Calculated properties

Mn$_{2}$CuAu$_{3}$Al$_{2}$ (Pn$\bar{3}$m); DFT-PBE; volume 15.6 Å3/atom
KBiTi$_{2}$O$_{6}$ (Pmma); DFT-r2SCAN; volume 13.0 Å3/atom
TlAuF$_{6}$ (P4$_{1}$2$_{1}$2); r2SCAN+rVV10; volume 14.0 Å3/atom [expt.: volume 14.27 Å³/atom (diffraction)]
V2Co3RhGa2 (P-4m2); DFT-PBE; volume 12.5 Å3/atom
KBCl4 (Pmn21); DFT-PBE; volume 30.0 Å3/atom
ordered K$_{3}$Sb$_{3.5}$As$_{3.5}$ (P3); DFT-PBE; volume 41.7 Å3/atom
Rb$_{3}$ZnP$_{2}$H (Cm); DFT-r2SCAN; volume 33.1 Å3/atom
ThPtAl (Pnma); DFT-r2SCAN; volume 21.4 Å3/atom